DFT results

* wurtzite CdSe: r2SCAN0 (remark: the highest of several in any direction) LO phonon at Γ 211 cm⁻¹ [experiment: zone-centre LO phonon 210 cm⁻¹ (hexagonal, 298 K)]
* BaCuSeF [No. 129], at the r2SCAN geometry: r2SCAN0 calculated least direct gap 3.48 eV [experiment: band gap 3.0 eV (298 K, bulk sample, undoped)]
* NaOsO₃ [No. 62]: AM05 (remark: in its own antiferromagnetic order) magnetic moment 0.00 μB/atom
* alpha-Bi₂O₂(SeO₃): HSE06+D3 calculated least direct gap 4.13 eV
* rock-salt NaF: hybrid DFT (HSE06) elastic constant C33 102 GPa, elastic constant C44 28.8 GPa, elastic constant C66 28.8 GPa [experiment: C44 27.94 GPa (300 K)]
* half-Heusler HfNiSn [No. 216]: rVV10 isotropic shear modulus 74.0 GPa, isotropic Young's modulus 185 GPa, isotropic Poisson's ratio 0.252, elastic constant C11 230 GPa, elastic constant C12 71.5 GPa, elastic constant C13 71.5 GPa [experiment: shear modulus 65.9 GPa (half-Heusler, isotropic polycrystal, printed as c44, RUS), Young's modulus 161.1 GPa (half-Heusler, polycrystal, RUS), Poisson's ratio 0.223 (half-Heusler, polycrystal, RUS)]
* TbB₄ [No. 127]: r2SCAN+D4 bulk modulus 189 GPa [experiment: bulk modulus 176.1 GPa (powder, 295 K, diamond-cell XRD to 10 GPa)]
* L10 PtHg: optB86b-vdW longitudinal speed of sound 3.36 km/s, transverse speed of sound 1.40 km/s, Debye temperature 180 K [experiment: PtHg (tetragonal, P4/mmm): Debye temperature 206 K (from recoil-free fraction, in two-phase PtHg/Hg2Pt sample, 199Hg Mössbauer spectroscopy)]
* Fe2P-type Pt₂Ge: hybrid DFT (HSE06) formation energy -0.52 eV/atom
* rock-salt YS [No. 225]: DFT (r2SCAN) bulk modulus 100 GPa [experiment: bulk modulus 93 GPa]
* CaGa₂O₄ [No. 33]: DFT (LDA) lattice constant a 10.210 Å, lattice constant b 7.571 Å, lattice constant c 9.004 Å [experiment: a = 10.189, b = 7.725, c = 9.032 Å (diffraction, on the paper's own axes)]
* hcp Co [No. 194]: BEEF-vdW isotropic shear modulus 97.2 GPa, isotropic Young's modulus 251 GPa, isotropic Poisson's ratio 0.289, elastic constant C11 334 GPa, elastic constant C12 160 GPa, elastic constant C13 104 GPa [experiment: shear modulus 77.47 GPa (polycrystal, averaged literature data, extrapolated to 0 K with empirical linear temperature law), Young's modulus 203 GPa (polycrystal, 298 K), Poisson's ratio 0.31 (hexagonal), C11 307 GPa (hexagonal, single crystal, 298 K, adiabatic), C12 166.2 GPa (hcp, single crystal, 73 K), C13 103 GPa (hcp)]
* Eu₃In₂P₄ [No. 58]: r2SCAN+rVV10 spin moment of Eu 6.80 μB
* InCl₃ [No. 12]: r2SCANh calculated least direct gap 5.12 eV
* Magnéli phase Ti₄O₇: r2SCAN+D3 spin moment of Ti 0.36 μB
* AuCu3-type LuPt₃: MACE-MPA-0 (a learned potential that was trained on PBE), at its own relaxed structure and not DFT's formation energy -1.10 eV/atom
* rock-salt LuN: vdW-DF3-opt2 formation energy -2.00 eV/atom [experiment: formation enthalpy -72.2 kcal/mol (NaCl type)]
* USi₂ [No. 141]: DFT (r2SCAN) volume 18.7 Å³/atom [experiment: volume 18.14 Å³/atom (diffraction)]
* tetragonal KN₃: r2SCANh (remark: of the electrons alone, at long wavelengths) refractive index 1.56, birefringence 0.219 [experiment: size of the birefringence 0.14 (at 589 nm, approximate value)]
* ScAlO3 perovskite [Pnma]: HSE06+D3 isotropic shear modulus 141 GPa, isotropic Young's modulus 354 GPa, isotropic Poisson's ratio 0.255, elastic constant C11 486 GPa, elastic constant C12 166 GPa, elastic constant C13 150 GPa [experiment: shear modulus 140 GPa (perovskite, isotropic aggregate)]
* chalcopyrite ZnSiAs2 [I-42d]: HSE06+D3 (remark: of the electrons alone, at long wavelengths) refractive index 3.18, birefringence 0.0191 [experiment: refractive index 3.19 (chalcopyrite, at 10600 nm)]
* zinc-blende CuCl [F-43m]: optB86b-vdW formation energy -0.51 eV/atom [experiment: formation enthalpy -31.4 kcal/mol (298 K)]
* Cs2Hg3I8 [Cm], on the r2SCAN+rVV10 structure: HISS calculated band gap 2.95 eV
* wurtz-stannite Cu₂MgSiS₄, at the r2SCAN geometry: r2SCANh calculated band gap 2.95 eV [experiment: band gap 3.2 eV (orthorhombic)]
* fcc Pb: SCAN longitudinal speed of sound 2.33 km/s, transverse speed of sound 1.01 km/s, Debye temperature 106 K [experiment: longitudinal speed of sound 1.96 km/s (298 K), transverse speed of sound 0.69 km/s (298 K), Debye temperature 105 K (0 K, from elastic constants)]
* Ti₂GaN [No. 194]: DFT (PBEsol) lattice constant a 2.979 Å, lattice constant c 13.183 Å [experiment: a = 3, c = 13.3 Å]
* delta-TiN: revTPSS volume 9.5 Å³/atom [experiment: volume 9.49 Å³/atom (diffraction)]
* UB2 [P6/mmm]: revPBE+D3 volume 10.6 Å³/atom [experiment: volume 11.28 Å³/atom (diffraction)]
* orthorhombic BeSiN₂: optB88-vdW lattice constant a 4.994 Å, lattice constant b 5.766 Å, lattice constant c 4.699 Å [experiment: a = 4.977, b = 5.747, c = 4.674 Å (diffraction, on the paper's own axes)]
* rock-salt SmTe [No. 225], 4f electrons not frozen in the core: BLYP magnetic moment 2.99 μB/atom
* Bi₃(TeO₆)(BO₃) [No. 173]: hybrid DFT (HSE06) formation energy -1.41 eV/atom
* C15 LuFe₂: r2SCAN+rVV10 spin moment of Lu 0.46 μB, spin moment of Fe 2.48 μB [experiment: ordered moment 1.7 μB (for Fe, by neutron diffraction)]